* rock-salt BaS (Fm-3m), +2% uniaxial deformation along [110]: AM05 strain energy 2.313 meV atom⁻¹, uniaxial stress σ (positive in tension) 1.150 GPa
* BAl3N4 (Pmm2): PET-MAD-S 1.6 (machine-learned potential) frequency of the lowest Γ-point optical mode (negative values denote imaginary frequencies) 233.1 cm-1
* WMo3N4 (P2/m): PET-OMat-S (machine-learned potential) (remark: without LO-TO splitting) highest optical phonon frequency at Γ 603 cm-1
* CoRu3Si4 (Pm), uniaxial strain ∥ [100]: +1.5%, transverse dimensions constant: DFT-PBE magnetic moment per atom 0.1 μB/atom
* MoAsBr (R3m), external pressure of 0.5 GPa: PBE+D3(BJ) frequency of the lowest Γ-point optical mode (negative values denote imaginary frequencies) 145.4 cm-1
* Au2BiS3 (P21/c): DFT-PBEsol mean first-shell distance ⟨R⟩ for the Au site 2.417 angstrom
* TiPdGe (P-62m), on the lattice of TiCoGe: DFT-PBEsol average nearest-neighbor distance 2.407 angstrom, mean bond length between the Pd site and its 12 nearest neighbours 2.654 angstrom
* FeCoNi2B2 (Fmm2), +1.2% uniaxial deformation along [010]: RPBE magnetic moment per atom 0.5 μB/atom
* RuNiSi2 (P21), +2% uniaxial deformation along [010]: DFT (r2SCAN) longest Ni bond length in the first coordination shell 2.880 angstrom, strain averaged over the two transverse directions -0.668 %
* Li3Cr2Zn3 (P4mm): DFT-PBE length of lattice vector a 3.998 angstrom, length of lattice vector c 7.915 angstrom, ρ 4.214 g/cm3, average nearest-neighbor distance 2.733 angstrom, shortest Zn–X distance (X in the first shell) 2.688 angstrom, longest Zn bond length in the first coordination shell 2.828 angstrom
* LaYGa2O6 (Fm-3m): MACE-MPA-0 (machine-learned potential) (remark: without LO-TO splitting) highest optical phonon frequency at Γ 790 cm-1
* W2GeSi3 (Amm2), -3% biaxial strain in the (100) plane: DFT-PBEsol calculated bandgap energy 0.0 eV
* GaP, freestanding sheet: DFT (LDA) VBM depth below vacuum 5.5 eV
* BaSrHf2O6 (P4/mmm): hybrid DFT (HSE06) calculated Eg^dir 5.503 eV
* V2CO (R-3m), external pressure of 6 GPa: DFT-PBEsol volumetric change -2.096 %
* Mg2SnSe6O, freestanding sheet: HSE06@PBE calculated Eg^dir 2.530 eV
* BaCr2B2O7 (C2): PBE+U length of lattice vector a 8.794 angstrom, cell length b 5.052 angstrom, length of lattice vector c 9.604 angstrom, lattice angle β of the conventional cell 116.4 degrees
* CdZnO2 (R3m), +1% biaxial strain in the (0001) plane: DFT-PBE average volume per atom 15 A^3/atom
* Pb2YNbO6 (Fm-3m), using the Ba2YNbO6 cell parameters: SevenNet-l3i5 (machine-learned potential) (remark: without LO-TO splitting) highest optical phonon frequency at Γ 756 cm-1
* CsNaSnF6 (P3m1): SevenNet-l3i5 (machine-learned potential) formation energy per atom -2.7 eV per atom
* PdNi3SiGe3 (Pm): SevenNet-0 (machine-learned potential) formation energy per atom -0.4 eV per atom
* wurtzite BP, external pressure of 7.5 GPa: GFN1-xTB (tight binding) (remark: without LO-TO splitting) highest optical phonon frequency at Γ 826 cm-1; vs experiment: BP (zinc blende, F-43m) at ambient pressure: highest zone-centre phonon = 794 cm⁻¹ (300 K, Raman scattering)
* RbPb2PBr2 (P-6m2): DFT-PBE calculated Eg^dir 0.281 eV
* MoP (P63/mmc): DFT-PBE average volume per atom 15 A^3/atom; vs experiment: MoP (P-6m2): volume = 14.35 Å³/atom (diffraction)
* InBNSb (R3m), +1.5% uniaxial deformation along [11-20]: PBE+D4 density of electronic states g(E) within roughly 0.2 eV on either side of the Fermi level 0.123 states/eV per atom
* ZrCl4 (P2/c), +3.6% [001]/[010] shear strain: hybrid DFT (HSE06) calculated bandgap energy 4.8 eV
* Hf2ZrSiO8 (Pm): hybrid DFT (HSE06) calculated Eg^dir 5.688 eV
* SrAl2TiO6 (R32), external pressure of 3 GPa: DFT (r2SCAN) (remark: doubtful) electron effective mass m* 1.69 m_0
* t-HfO2, +2% uniaxial deformation along [001]: HSE06@PBE calculated Eg^dir 6.531 eV; vs experiment: unstrained HfO2 (monoclinic, P21/c): smallest direct gap = 5.61 eV (powder, 300 K, diffuse reflectance)
* FeCo3 (Pmmm), +2% uniaxial deformation along [010]: DFT-PBE magnetic moment per atom 1.8 μB/atom
* SnSi11 (P-4m2), +3% biaxial (001) strain at constant perpendicular cell length: DFT-PBEsol strain energy 22.50 meV atom⁻¹, average of the two in-plane principal stresses (tension taken as positive) 5.360 GPa
* WMoSSe3 (P3m1): PBE+D3(BJ) electron effective mass m* 0.53 m_0